Calculated properties

Co₃IrSi₄ [R3]; GFN1-xTB (tight binding) (remark: without LO-TO splitting); ω_max(Γ) 388 1/cm
TiCl₄ [P2/c], lattice fixed to that of ZrCl₄; PBE+D3(BJ) (remark: without LO-TO splitting); ω_max(Γ) 437 1/cm
trigonal Te, +1% (0001) biaxial strain; PBE+D4 (remark: without LO-TO splitting); ω_max(Γ) 137 1/cm; vs lab value: unstrained Te (P3221): highest zone-centre phonon 141 cm⁻¹ (Raman at room temperature)
W3Co3GeSi2 [P-62m]; SevenNet-0 (machine-learned potential) (remark: without LO-TO splitting); ω_max(Γ) 376 1/cm
Co2PtNi2 [R-3m]; PET-OMat-S (machine-learned potential) (remark: without LO-TO splitting); ω_max(Γ) 282 1/cm
CuAu-ordered GaInSb₂ [P-4m2], ε_[110] = -1%, uniaxial; PBEsol (remark: without LO-TO splitting); ω_max(Γ) 203 1/cm
α-SnO; optB86b-vdW (remark: without LO-TO splitting); ω_max(Γ) 449 1/cm
TaAlBa₂O₆ [Fm-3m]; PBE (remark: without LO-TO splitting); ω_max(Γ) 749 1/cm
In₃Sc₄N₇ [C2/m]; SevenNet-l3i5 (machine-learned potential) (remark: without LO-TO splitting); ω_max(Γ) 550 1/cm
Al₄AgRhRu₂ [R-3m]; SevenNet-0 (machine-learned potential) (remark: without LO-TO splitting); ω_max(Γ) 295 1/cm
1T-HfS2 [P-3m1], -2% biaxial strain in the (0001) plane; PBE+D3(BJ) (remark: without LO-TO splitting); ω_max(Γ) 345 1/cm; vs lab value: unstrained HfS2 (P-3m1): highest zone-centre phonon 338 cm⁻¹ (Raman at room temperature)
AlBiS₃ [R3c], at 1 GPa; PBEsol (remark: without LO-TO splitting); ω_max(Γ) 353 1/cm